- LaInZnTeSe2 in Pm: HSE average volume per atom 32.8 Å^3/atom
- InAl₄AsSb₃P in Cm: r²SCAN average volume per atom 27.2 Å^3/atom
- B₃N₂As in I4̄m2: PET-MAD-S 1.6+D3(BJ) (machine-learned potential) average volume per atom 8.0 Å^3/atom
- Sc₅Sb₄Te in I4/m: r²SCAN average volume per atom 25.5 Å^3/atom
- Ca₂LaNbO₆ in C2/m: SevenNet-0+D3(BJ) (machine-learned potential) average volume per atom 14.3 Å^3/atom
- RbAlO₂ in I4̄2d: HSE average volume per atom 15.5 Å^3/atom [experiment: RbAlO2 (Fd-3m): volume = 15.47 Å³/atom (diffraction)]
- LaRh₂P₂ in P4/nmm: r2SCAN+SOC average volume per atom 17.0 Å^3/atom
- Ni₆SiS₂ in I4mm: MACE-MPA-0 (machine-learned potential) average volume per atom 12.3 Å^3/atom
- Bi₂In₂Te₃S₃ in Pm: SCAN+rVV10 average volume per atom 28.7 Å^3/atom
- Ta5RhPt4 in P4/mmm: r²SCAN average volume per atom 16.0 Å^3/atom
- Na2LiBiO4 in Fmmm: GGA-PBEsol (remark: doubtful: it relaxed to a cell whose proportions differ from the given one's by over 8%) average volume per atom 12.8 Å^3/atom
- Ta₄Nb₃VW₄Mo₄ in Amm2: r²SCAN average volume per atom 16.5 Å^3/atom
- Mg₄Hf₄CuAg₃Zn₄ in P4̄3m: GGA-PBEsol average volume per atom 17.2 Å^3/atom
- La2GeI2 in R-3m: PET-MAD-S 1.6+D3(BJ) (machine-learned potential) average volume per atom 37.3 Å^3/atom [experiment: volume = 37.51 Å³/atom (diffraction)]
- Hg₄SSeTe₂ in P4̄m2: Stillinger-Weber (force field) average volume per atom 30.0 Å^3/atom
- ScNbFeGe₂ in C2/m: MACE-MPA-0 (machine-learned potential) average volume per atom 16.3 Å^3/atom
- HfZr3Pd2 in P4mm: HISS average volume per atom 19.9 Å^3/atom
- Ca₂Li₈AsP₃ in Pm: PET-OMat-S (machine-learned potential) average volume per atom 17.0 Å^3/atom
- ZnHfN₂ in R3̄m: PET-OMAD-S (machine-learned potential) average volume per atom 13.5 Å^3/atom
- MnAlB in C2/m: PET-OMat-S (machine-learned potential) average volume per atom 10.5 Å^3/atom
- Ru₂Co₃Ni₅Ag₆ in P1: GGA-PBEsol average volume per atom 13.2 Å^3/atom
- CdHg₃Se₄ in P4̄3m: Stillinger-Weber (force field) average volume per atom 28.0 Å^3/atom
- VRh in Cmmm: r2SCAN+SOC average volume per atom 13.4 Å^3/atom [experiment: VRh (P4/mmm): volume = 13.58 Å³/atom (diffraction)]
- FeCoNi in P4/mmm: r²SCAN average volume per atom 11.0 Å^3/atom
- Hg₂Mg₄SSe₅ in Cm: GGA-PBEsol average volume per atom 26.4 Å^3/atom
- Y₂PdAuAl₄ in Amm2: r²SCAN average volume per atom 19.1 Å^3/atom
- FrAlPo2 in C2/c: PET-MAD-S 1.6 (machine-learned potential) (remark: doubtful: it relaxed to a cell whose proportions differ from the given one's by over 8%) average volume per atom 46.8 Å^3/atom
- ZrVCu₂Ga₄ in P4mm: GGA-PBEsol average volume per atom 14.9 Å^3/atom
- Co3Pt2Cu7 in P2/m: r²SCAN average volume per atom 12.1 Å^3/atom
- Sr2Na4SeS3 in Cm: GGA-PBEsol average volume per atom 24.9 Å^3/atom
- Ga₃PAs₂ in C2/m: GFN1-xTB (tight binding) average volume per atom 19.2 Å^3/atom
- Ta2Cr3Fe in R-3m: r²SCAN (remark: doubtful) average volume per atom 13.6 Å^3/atom